DFT results

r2SCAN gives Al$_{2}$CCaO$_{2}$ [P-3m1] an electronic permittivity by r2SCAN of 4.51.

r2SCAN predicts that ScMoB4 [Pbam] has an electronic permittivity by r2SCAN of 35.76.

r2SCAN gives Zn$_{5}$(CN$_{2}$)$_{4}$(OH)F [Imm2] an electronic permittivity by r2SCAN of 3.21.

r2SCAN predicts that CdHgO$_{2}$ [C2/m] has an electronic permittivity by r2SCAN of 5.46.

r2SCAN gives CaBe3TeO7 [P63mc] an electronic permittivity by r2SCAN of 3.53.

r2SCAN gives MoSe$_{4}$W [P-6m2] an electronic permittivity by r2SCAN of 12.38.

r2SCAN gives CaTi2SnO6 [R3] an electronic permittivity by r2SCAN of 6.31.

r2SCAN gives C$_{2}$GeSi [Pmc2$_{1}$] an electronic permittivity by r2SCAN of 7.11.

r2SCAN gives TlSe-type thallium indium selenide an electronic permittivity by r2SCAN of 8.43.

r2SCAN predicts that O$_{6}$SiTeZn [P4$_{2}$nm] has an electronic permittivity by r2SCAN of 4.00.

r2SCAN predicts that LiNb$_{13}$O$_{33}$ [C2/m] has an electronic permittivity by r2SCAN of 4.88.

r2SCAN gives NH4In8(PH4)I10 [P-4] an electronic permittivity by r2SCAN of 6.56.

r2SCAN predicts that CdTa2N4 [Fd-3m] has an electronic permittivity by r2SCAN of 10.43.

r2SCAN predicts that LiYMgWN4 [Pna21] has an electronic permittivity by r2SCAN of 5.09.

r2SCAN gives SrO2 [I4/mmm] an electronic permittivity by r2SCAN of 3.10.

r2SCAN gives C$_{4}$H$_{11}$NBr$_{2}$ [Pnma] an electronic permittivity by r2SCAN of 2.76.

r2SCAN gives ZnAl2SiAs4 [I-42m] an electronic permittivity by r2SCAN of 9.47.

r2SCAN gives InS (indium(II) sulfide) [Pnma] an electronic permittivity by r2SCAN of 6.78.

r2SCAN gives cristobalite-type BPO4 [I-4] an electronic permittivity by r2SCAN of 2.56. In the lab, it shows an electronic permittivity of 2.7 (tetragonal I-4, single crystal, in the basal plane, 300 K, FTIR reflectivity).

r2SCAN predicts that Br$_{2}$HfO [Immm] has an electronic permittivity by r2SCAN of 3.90.

r2SCAN predicts that K3BiTe3 [P213] has an electronic permittivity by r2SCAN of 5.42.

r2SCAN gives Cl$_{6}$KV [C2/c] an electronic permittivity by r2SCAN of 5.88.

r2SCAN predicts that MgO$_{3}$Pt [R-3] has an electronic permittivity by r2SCAN of 5.33.

r2SCAN gives AgAsSr [P6$_{3}$/mmc] an electronic permittivity by r2SCAN of 14.60.